[hybrid DFT (HSE06)] Ga5AlP2As4 (R3, #146), +3.6% uniaxial strain parallel to [1-100]: calculated minimum direct band gap = 1.290 eV, elastic strain energy = 10.79 meV per atom, uniaxial stress σ (positive in tension) = 4.269 GPa
[hybrid DFT (HSE06)] Cs2TeO4 (I4/mmm, #139): calculated minimum direct band gap = 3.432 eV
[HSE06+D3] LaHBrI (R3m, #160), in the LaFBrI lattice: calculated minimum direct band gap = 4.494 eV
[r²SCAN50] Cu2CdTiS4 (I-42m): calculated minimum direct band gap = 4.827 eV
[hybrid DFT (HSE06)] Na2PbI4 (Cmmm, #65), +2.4% (001) biaxial strain, out-of-plane dimension fixed: calculated minimum direct band gap = 3.841 eV
[hybrid DFT (HSE06)] Cs2CdSnI6 (Fm-3m): calculated minimum direct band gap = 1.992 eV
[hybrid DFT (HSE06)] ZnAlBO4 (I-4), -1.6% biaxial strain in the (001) plane: calculated minimum direct band gap = 6.484 eV
[MN15-L] InGa3N4 (P-4m2, #115), uniaxially strained by +2.25% along [100], zero transverse strain: calculated minimum direct band gap = 0.980 eV; vs measured: In0.25Ga0.75N (alloy, wurtzite, P63mc): band gap = 2.71 eV (film, spectroscopic ellipsometry)
[hybrid DFT (HSE06)] Na2CaSnBr6 (R3, #146): calculated minimum direct band gap = 4.226 eV
[hybrid DFT (HSE06)] Mg4TaNbN6 (Cm), at 7.5 GPa: calculated minimum direct band gap = 2.839 eV
[hybrid DFT (HSE06)] GeO2 (I41/amd, #141): calculated minimum direct band gap = 5.157 eV; vs measured: GeO2 (rutile, P42/mnm): band gap = 4.68 eV (10 K, optical absorption)
[DFT (PBEsol)] SrPb5S6 (C2/m), at 1.5 GPa: calculated minimum direct band gap = 0.805 eV
[GW (G0W0@HSE06)] Rb2SeBr4I2 (C2/m, #12): calculated minimum direct band gap = 3.198 eV
[GW (G0W0@PBE)] half-Heusler TiPtGe (F-43m, #216), -0.8% (001) biaxial strain: calculated minimum direct band gap = 2.227 eV
[RS-DDH] MgZnS2 (Pmn21, #31): calculated minimum direct band gap = 4.337 eV
[PBEsol+U] CuRhO2 (P63/mmc, #194): calculated minimum direct band gap = 0.933 eV
[DD-r²SCANH] KBTiO4 (I-4, #82): calculated minimum direct band gap = 7.597 eV
[M05-2X] PbCd5Te6 (R3, #146): calculated minimum direct band gap = 4.114 eV
[hybrid DFT (HSE06)] Al4AsSb3 (R3m, #160), in the Ga4AsSb3 lattice: calculated minimum direct band gap = 1.123 eV
[r²SCAN+D3(BJ)-ATM] Ba2CdTeO6 (R-3, #148), +3.6% (0001) biaxial strain, out-of-plane dimension fixed: calculated minimum direct band gap = 1.562 eV; vs measured: unstrained Ba2CdTeO6 (I4/m): band gap = 3.3 eV (powder, diffuse reflectance)
[HISS+SOC] Au2CaSiSe2Te2 (C2, #5) (remark: doubtful: the cell's symmetry or starting geometry may have kept it from a lower structure): calculated minimum direct band gap = 0.957 eV
[TASK] Sr2SnO2SeS (Cm): calculated minimum direct band gap = 3.299 eV
[DFT (r2SCAN)] NaGaIn2Br6 (R-3, #148): calculated minimum direct band gap = 2.158 eV
[DFT (PBEsol)] CsZnBiF6 (P312, #149): calculated minimum direct band gap = 4.728 eV